At the r2SCAN+rVV10 level, Ag3NOF8 (space group P4/n) shows a mean atomic volume of 13.7 Å^3/atom.
At the r2SCAN+U, with independent particles level, Ni₂LiO₄ (space group P4₃32, No. 212) (gap: own, wavelength: 365, period: 100, width: 30, height: 150) shows a real part of the film's complex refractive index at 365 nm of 2.82 and a k (film, λ = 365 nm) of 1.88.
According to Eliashberg theory (on r2SCAN's linear response, with PBEsol's spin-orbit correction), Ge3Te4 (space group R-3m) (spin-orbit: if heavy) has a ξ_0 (clean limit, r2SCAN + any SOC correction) of 60 nm, a relative spread of the superconducting gap over the Fermi surface (r2SCAN, with any SOC correction) of 26 % and an electron–phonon coupling constant times mean square phonon energy (r2SCAN, including any spin–orbit correction) of 96 meV².
At the DFT (r2SCAN) level, a (001) slab of In₁₈O₁₉ (space group Imm2, No. 44) shows a surface energy γ of 0.75 J/m².
At the hybrid DFT (HSE06) level, TaRbO₃ (space group R3̄, No. 148) (temperature: 300) shows a lattice thermal conductivity along the c axis at 300 K (BTE, HSE06) of 1.28 W/(m·K).
At the hybrid DFT (HSE06) level, CaVO(AsO4) (space group P21) shows a calculated E_g of 2.23 eV.
At the Boltzmann equation in r2SCAN level, Sc₂MgO₄ (space group Fd3̄m, No. 227) (temperature: 300) shows an average κ_L (r2SCAN, 300 K) of 23.0 W/(m·K), a κ_lat along the lowest-conductivity axis (T = 300 K, BTE, r²SCAN) of 23.03 W/(m·K), a κ_L anisotropy (max/min) at 300 K from the r²SCAN phonon BTE of 1.00, an average phonon linewidth-to-frequency ratio at 300 K from the Boltzmann transport equation with r2SCAN of 1.13 % and a fraction of the phonon thermal conductivity carried by interband tunneling at 300 K (r2SCAN BTE) of 3.10 %.
At the DFT (r2SCAN) level, Sc₄SbSeI₄ (space group P2/m, No. 10) shows a theoretical density of 4.88 g/cm^3, an energy relative to the most stable decomposition products of 9 meV per atom, an atomization energy per atom of 4.03 eV/atom and a DOS at the Fermi level of 0.50 per eV per atom.
According to r2SCANh, Li7AlGe2P6 (space group P1) has a calculated E_g of 1.25 eV.
At the DFT (r2SCAN) level, MoB₄ (space group P6₃/mmc, No. 194) shows a shear modulus G of 223 GPa and a Young's modulus of 533 GPa.
According to at 0 K, r2SCAN+rVV10, TaNaO₃ (space group R3c, No. 161) has a largest clamped electro-optic coefficient of 62.69 pm/V, a clamped n³r along the optimal direction of 623.1 pm/V and a maximum clamped n³r/ε (ε along the applied field) of 5.11 pm/V.
According to DFT (r2SCAN), ZnMg₆C₃ (space group Ia3̄, No. 206) has a mean atomic volume of 16.2 Å^3/atom.
When Sn2OF2 (C2/m) is measured, the volume is 18.87 Å³/atom (diffraction). At the HSEsol level, Sn2OF2 (space group C2/m) shows a mean atomic volume of 18.2 Å^3/atom.
At the DFT (r2SCAN) level, a (101) slab of Cu₄Pt (space group I4/m, No. 87) shows a surface energy γ of 1.75 J/m².
At the DFT (r2SCAN) level, LaAg4Zn4In4 (space group I4/mcm) shows a theoretical density of 8.16 g/cm^3, an energy relative to the most stable decomposition products of 57 meV per atom, an atomization energy per atom of 2.57 eV/atom and a DOS at the Fermi level of 0.26 per eV per atom.
According to DFT (r2SCAN), Ni3Pt7 (space group C2/m) has a site magnetic moment (max.) of 1.06 μB, a net magnetization of 0.40 T, an absolute value of the spin polarization at E_F of 30 % and a min(E_non-FM) − E_FM of 27 meV per magnetic atom.